First-principles data

monoclinic Mn2FeNiAl4 (space group C2/m)
functional: r²SCAN
ΔHf: -0.35 eV per atom

orthorhombic Sr2PdO3 (space group Imm2)
functional: r2SCAN+rVV10
ΔHf: -2.34 eV per atom

orthorhombic Be2SeS (space group Pna2_1), phosphorus incorporated on the sulfur sublattice
functional: the study of a defect (r2SCAN, along one configuration coordinate)
room-temperature linewidth of the acceptor emission band: 0.42 eV
Huang–Rhys parameter S of the defect center: 6.4

trigonal Sr9Lu3ScGa2O18 (space group P-3)
functional: HSE06
calculated energy gap: 5.23 eV

monoclinic Cs2GaAlTe4(1 3 0) surface (space group C2)
functional: r²SCAN
surface energy: 0.14 J/m²

L12 MnNi3
functional: r²SCAN
magnetic moment: 1.39 μB per atom
lab value: saturation moment per atom = 1.02 μB (Cu3Au type (L1_2))

monoclinic Al2TiO5 (space group C2/m)
functional: r²SCAN
density ρ: 3.40 g/cm3
energy relative to the most stable decomposition products: 38 meV atom⁻¹
cohesive energy Ec: 6.54 eV per atom
lab value: Al2TiO5 (tielite (pseudobrookite type), Cmcm): density = 3.73 g/cm³

orthorhombic YF3 (space group Pnma)
functional: r2SCAN+rVV10
magnetic moment: 0.00 μB per atom

rhombohedral ScIn7O12 (space group R-3), gap: HSE06, wavelength: 589, thickness: 500
functional: r2SCAN with independent particles and HSE06's gap, where absorption reaches 1 per μm
remark: 0.35 eV above the gap
photon energy at which the absorption coefficient reaches 1 μm⁻¹: 3.42 eV

orthorhombic Zn2AsBr(0 1 1) surface (space group Pna2_1)
functional: r2SCAN+rVV10
surface energy: 0.41 J/m²

tetragonal Hf3H2Te2 (space group I4_1/acd)
functional: r²SCAN
density ρ: 10.10 g/cm3
cohesive energy Ec: 4.67 eV per atom
DOS at EF: 0.363 per eV per atom

monoclinic Eu4ZrN4(1 0 1) surface (space group C2/m)
functional: r²SCAN
surface energy: 0.76 J/m²

tetragonal RaAg2SiS4 (space group I-42m)
functional: HSE06
magnetic moment: 0.00 μB per atom

hexagonal Mg3ZrS4 (space group P6_3/mmc)
functional: r²SCAN
magnetic moment: 0.00 μB per atom

orthorhombic Be2GaPN4 (space group Pmn2_1)
functional: an optimally tuned hybrid (PBE-based, with a spin-orbit correction)
calculated direct–fundamental bandgap difference (optimally tuned hybrid functional): 0.16 eV

orthorhombic NdAlO3 (space group Imma)
functional: r²SCAN
maximum eigenvalue of the hole effective-mass tensor: 2.15 m₀
energy separation to the next band at the valence band maximum: 0.86 eV
closest approach in energy of the top valence band to the next lower band around the VBM: 0.01 eV
magnitude of the exchange splitting of the valence band edge: 0.00 eV

CaCdHf2O6 (space group Pmc21), (010) surface
functional: the study of adsorption in HSE06 (starting from r2SCAN's structures)
Ead of F using HSE06: 0.78 eV

hexagonal LiCo3B2 (space group P6/mmm)
functional: r²SCAN
G-modulus: 90 GPa
Young's modulus (Y): 230 GPa

MgB2C2 (space group Cmce)
functional: r2SCAN+rVV10
bulk modulus B0: 167 GPa

cubic perovskite LaAlO3
functional: HSE06
calculated energy gap: 4.86 eV
lab value: LaAlO3 (R-3c): band gap = 5.6 eV (single crystal, optical measurement)

monoclinic Ta2O5(0 0 1) surface (space group C2/m)
functional: r2SCAN+rVV10
surface energy: 1.22 J/m²

monoclinic Ag5Hg2In5(SO4)12 (space group P2/m)
functional: HSE06
cell volume per atom: 14.2 Å3/atom

monoclinic Na2SrGeSb2(PO4)6 (space group C2/c)
functional: PBEsol
magnetic moment: 0.00 μB per atom

tetragonal Nb2Re (space group I4/mmm)
functional: r²SCAN
bulk modulus B0: 239 GPa